- tetragonal LuCu2Si2 (space group I4/mmm, no. 139): r²SCAN shear modulus 79.2 GPa, Young's modulus (Y) 197 GPa
- TaRe (space group Pm-3m): GGA-PBE shear modulus 146.5 GPa, Young's modulus (Y) 375 GPa
- cubic HfPtSn (space group F-43m, no. 216): r²SCAN shear modulus 74 GPa, Young's modulus (Y) 190 GPa
- Na8Li25F33 (space group P-3m1): r²SCAN+rVV10 shear modulus 48 GPa, Young's modulus (Y) 118 GPa
- trigonal RbNaCrO4 (space group P3, no. 143): r²SCAN shear modulus 17.9 GPa, Young's modulus (Y) 46 GPa
- Co3O4 (space group Fd-3m): r²SCAN+U shear modulus 89 GPa, Young's modulus (Y) 235 GPa [lab value: shear modulus 83.7 GPa (polycrystal, 295 K, resonant ultrasound spectroscopy), Young's modulus 219 GPa (polycrystal, 295 K, resonant ultrasound spectroscopy)]
- triclinic K2Mo4O13: r²SCAN+rVV10 shear modulus 17 GPa, Young's modulus (Y) 45 GPa
- trigonal MgBe2N2 (space group P-3m1, no. 164): r²SCAN+rVV10 shear modulus 184 GPa, Young's modulus (Y) 423 GPa
- tetragonal CaSiN2 (space group I-42d, no. 122): r²SCAN shear modulus 84 GPa, Young's modulus (Y) 212 GPa
- rhombohedral LiBF4 (space group R3, no. 146): r²SCAN shear modulus 3 GPa, Young's modulus (Y) 9 GPa
- tetragonal ThSiTe (space group I4/mmm, no. 139): r²SCAN shear modulus 44.1 GPa, Young's modulus (Y) 111 GPa
- Pr3Co11B4 (space group P6/mmm): GGA-PBE shear modulus 74 GPa, Young's modulus (Y) 193 GPa
- cubic ZrTaRu2 (space group Fm-3m, no. 225), no spin: GGA-PBE shear modulus 51 GPa, Young's modulus (Y) 142 GPa
- V2BeB6 (space group P6/mmm): r²SCAN shear modulus 213.1 GPa, Young's modulus (Y) 503 GPa
- hexagonal SrCuBi (space group P63/mmc, no. 194): r²SCAN shear modulus 32 GPa, Young's modulus (Y) 78 GPa
- NaAlO2 (space group P3121): r²SCAN shear modulus 55.3 GPa, Young's modulus (Y) 135 GPa
- Th (space group Fm-3m): r²SCAN shear modulus 42 GPa, Young's modulus (Y) 100 GPa [lab value: shear modulus 27.6 GPa, Young's modulus 80 GPa (293 K)]
- tetragonal CeOs4B4 (space group P42/n, no. 86): r²SCAN shear modulus 132 GPa, Young's modulus (Y) 341 GPa
- orthorhombic Re4CoOs2Ir (space group Amm2, no. 38): r²SCAN shear modulus 237.4 GPa, Young's modulus (Y) 593 GPa
- hexagonal CaGa2 (space group P63/mmc, no. 194): r²SCAN shear modulus 48.2 GPa, Young's modulus (Y) 112 GPa
- orthorhombic Ba2ZnSb2 (space group Ibam, no. 72): r²SCAN+rVV10 shear modulus 20 GPa, Young's modulus (Y) 50 GPa
- tetragonal ThP2S6 (space group P42/m, no. 84): r²SCAN+rVV10 shear modulus 12 GPa, Young's modulus (Y) 30 GPa
- RbAgPo (space group Pnma): r²SCAN+rVV10 shear modulus 15.8 GPa, Young's modulus (Y) 40.4 GPa
- monoclinic CoMn2FeO6(OH)2 (space group Pm, no. 6): r²SCAN shear modulus 128 GPa, Young's modulus (Y) 315 GPa